In the lab, MnS (F-43m) shows a volume of 21.95 Å³/atom (diffraction). With AM05, we obtain for β-MnS a volume of 19 Å³ per atom.

Calculations on delta-Y2S3 with rev-vdW-DF2 yield a lattice constant a of 10.157 Å, a lattice constant b of 4.003 Å, a lattice constant c of 17.552 Å and a cell angle β of 98.63 degrees.

In the lab, CsIO3 (R3m) shows a = 6.605, c = 8.087 Å (296 K, diffraction). Calculations on CsIO3 [R3m] with rVV10 yield a lattice constant a of 6.574 Å and a lattice constant c of 8.101 Å.

Experiment gives PtAs2 (Pa-3) a bulk modulus of 224 GPa (cubic pyrite, powder, synchrotron X-ray diffraction in diamond anvil cell). Calculations on sperrylite (PtAs2) with rVV10 yield a bulk modulus of 123 GPa.